Task: estimate the RPBE result for B19 WIr (space group Pmma).
Answer: lattice constant a 4.5005 Å, lattice constant b 2.7947 Å and lattice constant c 4.8754 Å
In experiments on it, a = 4.452, b = 2.76, c = 4.811 Å (diffraction, on the paper's own axes).

Q: What does DD-r2SCAN give for nitrogen at a substitutional site paired with hydrogen in an interstitial position in diamond-cubic germanium (space group Fd-3m) (lowest-energy configuration for each charge state) (remark: unreliable, as a carrier is only weakly bound)?
A: The slope of the formation energy with tensile biaxial strain in the (001) plane (charge -1, Fermi level at the valence band top) is 31 meV/%, the slope of the formation energy with tensile strain under uniaxial stress along [110] (charge -1, Fermi level at the valence band top, minimum over orientations) is -21 meV/% and the slope of the formation energy with tensile strain under uniaxial stress along [110] (charge -1, Fermi level at the valence band top, maximum over orientations) is 52 meV/%.

Q: What does transition-state theory with Eckart tunneling on r2SCAN-D4//ωB97X-D3(BJ) give for the formation of CoHCl(CO)3 from Co(CO)3 and HCl by gas-phase oxidative addition (remark: the same calculation in ωB97M-V missed its lab check on rates; overstated, as the saddle lies below the reactants; may be far slower at low pressure)?
A: The log10 of the rate constant in cm³ molecule⁻¹ s⁻¹ (100 °C, high-pressure limit) is -9.4, the log10 of the rate constant in cm³ molecule⁻¹ s⁻¹ (200 °C, high-pressure limit) is -9.6, the log10 of the rate constant in cm³ molecule⁻¹ s⁻¹ (300 °C, high-pressure limit) is -9.8 and the log10 of the rate constant in cm³ molecule⁻¹ s⁻¹ (400 °C, high-pressure limit) is -10.0.

Task: estimate the RPBE//rev-vdW-DF2 result for Ru(cyclo[C(CHCH3)CHCHCHCHCH])(chd) adsorbed on Ru(0001) (chd: 1,3-cyclohexadiene) (remark: the same calculation in rev-vdW-DF2 missed its lab check).
Answer: formation energy (against Ru(s), CH4(g) and H2(g)) 16.37 eV

Task: estimate the r2SCAN result for an O atom (bonded to 3 In and 1 Zn; 2.73 Å from the defect) at an O vacancy (charge 0; the missing O was bonded to 3 In; nearest metals In at 1.8 Å, In at 1.9 Å, In at 2.7 Å, Zn at 3.0 Å and Zn at 3.3 Å) in amorphous In-Zn-O with In:Zn = 1:1 (remark: not checked against measurements; a learned potential made the glass; with the core hole its sign may differ).
Answer: initial-state O 1s binding-energy shift (relative to its element's mean in the defect-free film) -0.07 eV and initial-state O 1s binding-energy shift (relative to the same atom without the defect) 0.12 eV

Q: What does HISS give for H_i close to the Si(001)–Si3N4 boundary (0.3 Å deep in the Si from interface 2, bonds to 1 N at charge +1 vs. 1 Si at charge -1) (remark: one site in one model; the H stays a proton, with its electrons on the stack's own atoms; the same calculation in HSE06 missed its lab check)?
A: The effective correlation energy U (charge 0) is -0.40 eV.

Q: What does ωB97M-V//ωB97X-D3(BJ) give for the F⁻ + MoH⁺ ion-pair channel of gas-phase MoHF under electron impact (remark: not checked against measurements)?
A: The thermochemical threshold energy at 0 K is 9.24 eV.

Q: What does LAK give for YZnAl (space group P63/mmc) (r2SCAN structure)?
A: The mean Fermi velocity is 5.77 ×10⁵ m/s.

Task: estimate the r2SCAN result for ZnO (P63mc) with Sb on 2.08% of the Zn sites (8.8×10²⁰ cm⁻³) (periodic array of neutral dopants, at the undoped r2SCAN lattice, site symmetry 3m, no spin-orbit coupling) (remark: not checked against measurements; another form is close in energy, and other methods may prefer it).
Answer: Fermi level above the conduction band edge 0.784 eV

Q: What does DD-PBE0 give for an interstitial N2 molecule in 5:1:3 amorphous In-Ga-Zn oxide (ratio In:Ga:Zn) (void-edge site that at charge 0 holds an end-on N2 molecule, distal N not bonded to a metal, proximal N 2.48 Å from Zn, Fermi energy at the conduction band bottom, N2 gas as reference) (remark: a learned potential made the glass; not checked against measurements; without dispersion; one site in one model)?
A: The formation energy (charge 0) is 1.03 eV.

Task: estimate the HSE06 ΔSCF on r2SCAN+rVV10 geometries result for a Cl atom (in CH3Cl2HfO; bonded to Hf; Cl-Hf 2.34 Å) of the adsorbed product of the step O-HfCl3* + MeOH → O-HfCl2(OMe)* + HCl (earlier: HfCl4 binds at O-H and loses Cl as HCl) on α-cristobalite SiO2(101) with 4.9 single silanols per nm² (coverage 0.61 per nm²) (remark: not checked against measurements; the product may have lower forms).
Answer: core-level Cl 2p3/2 binding-energy shift (relative to Cl bonded to Hf in gaseous HfCl4) -1.69 eV

Task: estimate the transition-state theory on r2SCAN+rVV10 result for H2O adsorbed on a full inhibitor layer of acetylacetone (enol) (bound by Hacac + NH2* → C5H7O2* + NH3; 3.4 per nm²) on amorphous Si3N4 film surface with NH2 and NH site densities of 4.3 and 4.3 nm⁻², respectively (supercell area of 1.16 nm²) (remark: this method missed its lab check on layers' densities and losses; one patch of a glass that a learned potential made; the slab has a lower form).
Answer: Arrhenius activation energy of molecular desorption (250 °C) 0.30 eV, log10 of the prefactor of molecular desorption in s⁻¹ (250 °C) 15.3, log10 of the rate constant of molecular desorption in s⁻¹ (150 °C) 11.8, log10 of the rate constant of molecular desorption in s⁻¹ (250 °C) 12.5 and log10 of the rate constant of molecular desorption in s⁻¹ (350 °C) 12.9